r2SCAN+U+rVV10 predicts that copper(II) hexafluorotitanate (P1̄) has a formation enthalpy of -3.0 eV/atom.
DFT (r2SCAN) gives Ga₃Fe₅ (Cmmm) a calculated energy gap of 0.0 eV.
r2SCAN+rVV10 predicts that luzonite (Cu₃AsS₄) has a formation enthalpy of -0.3 eV/atom. Experimentally, Cu3AsS4 (phase not stated) has a formation enthalpy of -172.2 kJ/mol (298 K, EMF).
the study of adsorption in HSE06 (starting from r2SCAN's structures) gives the (112) surface of PrPaO4 (I41/amd) a HSE06 adsorption energy of H of 0.43 eV.
DFT (r2SCAN) gives a dilute Mn solute in Nb3C (Pmmn) a ΔH_sol(Mn) of 0.98 eV, an enthalpy of solution of Mn at saturation of 1.04 eV and a misfit volume of Mn of -4.6 Å3.
hybrid DFT (HSE06) gives TiNb3O6 (R-3) a calculated direct gap E_g^dir of 1.53 eV and a calculated fundamental gap including spin–orbit effects of 1.36 eV.
r2SCAN+U predicts that VMg₃LiO₅ (Cm) has a magnetic moment of 0.0 Bohr magnetons per atom.
DFT (r2SCAN) predicts that ilmenite cadmium metastannate has a formation enthalpy of -1.6 eV/atom.
DFT (r2SCAN) predicts that the (101̄2) surface of MgAs₂O₆ (P3̄1m) has an E_surf of 0.9 J/m².
DFT (r2SCAN) gives Mo₅W₄ (I4/mmm) a crystal density of 14.24 g cm⁻³, an energy above the lowest-energy combination of other phases of 10 meV per atom, an atomization energy per atom of 6.67 eV/atom and a DOS at E_F of 0.44 per eV per atom.
r2SCAN+rVV10 gives WPb₁₅S₄₈ (P1) a formation enthalpy of -0.3 eV/atom.
DFT (r2SCAN) gives Rh₁₅NbCo₈S₃₂ (Cm) a crystal density of 5.50 g cm⁻³, an energy above the lowest-energy combination of other phases of 8 meV per atom and an atomization energy per atom of 4.57 eV/atom.
DFT (r2SCAN) gives Ba3IrO5 (Immm) a magnetic moment of 0.0 Bohr magnetons per atom.
hybrid DFT (HSE06) gives Y2Ti3O9 (Pnma) a calculated energy gap of 3.9 eV.
DFT (r2SCAN) predicts that Cu₁₂Zr₁₂O₄S (F4̄3m) (nonmagnetic calculation) has a cell volume per atom of 15 A^3/atom.
r2SCAN+rVV10, against HSE06's band edges gives S on the Se site in diselenium pentoxide (P2₁/c) a donor ionization energy of 3.28 eV, an energy of the defect's acceptor level (E_VBM = 0) of 2.55 eV and an energy separation between the deepest defect level and the nearest band edge of 2.12 eV.
DFT (r2SCAN) predicts that InB₃O₆ (Ibam) has a cell volume per atom of 9 A^3/atom.
DFT (r2SCAN) predicts that TcSn₃Hf₁₂O₃₂ (C2) has a modulus of rigidity (G) of 83 GPa and an elastic modulus (E) of 218 GPa.
DFT (r2SCAN) predicts that GaTaCo₂ (Fm3̄m) has a cell volume per atom of 13 A^3/atom. When it is measured, the volume is 12.99 Å³/atom (diffraction).
r2SCAN+rVV10 gives monazite-type praseodymium phosphate a cell volume per atom of 12 A^3/atom. Experiment gives PrPO4 (P21/c) a volume of 12.30 Å³/atom (diffraction).
DFT (r2SCAN) gives a dilute W dopant in NbHfC (Pmn2₁) a ΔH_sol(W) of 0.67 eV, an enthalpy of solution of W at saturation of 0.78 eV and a misfit volume of W of -6.7 Å3.
DFT (r2SCAN) predicts that the (101̄0) surface of Al₃CoGd₃Si₂ (P6̄2m) has an E_vac − E_F of 3.1 eV.
DFT (r2SCAN) gives fluorite-type In₂Pt a crystal density of 10.74 g cm⁻³, an energy above the lowest-energy combination of other phases of -51 meV per atom, an atomization energy per atom of 4.09 eV/atom and a DOS at E_F of 0.37 per eV per atom. Experimentally, it has a density of 10.94 g/cm³ (damiaoite, given as specific gravity).
the study of adsorption in HSE06+D4 (starting from r2SCAN's structures) gives the (001) surface of V₂Lu₂O₇ (C2/m) (slab: large) an OH adsorption energy (HSE06+D4) of -1.45 eV.
DFT (r2SCAN) predicts that GaY₃O₆ (Cmc2₁) has a depth of the electron polaron state below the conduction band minimum of 2.23 eV and a stabilization energy due to electron self-trapping of 0.46 eV.
DFT (r2SCAN) gives the (0001) surface of GdZnGa (P63/mmc) an E_surf of 1.2 J/m².
DFT (r2SCAN) predicts that double perovskite OsNiCa₂O₆ has a maximum magnetic moment on an individual atom of 1.58 Bohr magnetons, a net magnetization of 0.00 T, a spin polarization ratio at the Fermi energy (absolute value) of 100 % and a FM stabilisation energy against the most favourable competing order of -60 meV per magnetic atom. In the lab, it shows a saturation moment per atom of 0.048 μB (powder, 5 K, SQUID hysteresis loop to 5 T).
hybrid DFT (HSE06) predicts that alpha-beryllium sulfate has a calculated energy gap of 9.2 eV.
r2SCAN+rVV10 gives Al₅Mg₃Ca₄ (P6₃/mmc) an elongation of the Wulff shape of 1, a flatness of the minimum-surface-energy crystal shape of 1.07, a percentage area of the main crystallographic form in the equilibrium habit of 42 %, a ⟨γ⟩_Wulff of 0.95 J/m², a formation energy of a 5 nm nanoparticle of -0.085 eV/atom and an equilibrium crystal shape (ECS) sphericity Ψ of 0.97.
r2SCAN+rVV10 gives ZnHg₄TeSe₄ (I4̄m2) an elongation of the Wulff shape of 1, a flatness of the minimum-surface-energy crystal shape of 1.37, a percentage area of the main crystallographic form in the equilibrium habit of 44 %, a ⟨γ⟩_Wulff of 0.295 J/m², a formation energy of a 5 nm nanoparticle of -0.243 eV/atom and an equilibrium crystal shape (ECS) sphericity Ψ of 0.90.
RPA, on RPBE's structures predicts that the (010) surface of tungsten aluminum boride MAB phase (sites: 1) has a H adsorption energy (RPA) of -0.80 eV.
DFT (r2SCAN) gives the Be interstitial in SnMnCo₂ (Fm3̄m) a partial atomic volume of a single added Be atom of 15.2 Å3 and a Be-induced change in net cell magnetic moment (one atom added) of 1.07 Bohr magnetons.